Computed values

Bi<sub>2</sub>O<sub>4</sub>Sr in C2/m, no. 12 by PBE+D3(BJ) → cell length a 19.18 Å, b-axis lattice constant 4.366 Å, lattice constant c 6.041 Å, ρ 7.492 g cm⁻³, average nearest-neighbor distance 2.150 Å, conventional unit cell angle β 93.78 deg [observed: a = 19.301, b = 4.356, c = 6.105 Å (X-ray powder diffraction, on the paper's own axes), density = 7.392 g/cm³ (from XRD lattice parameters)]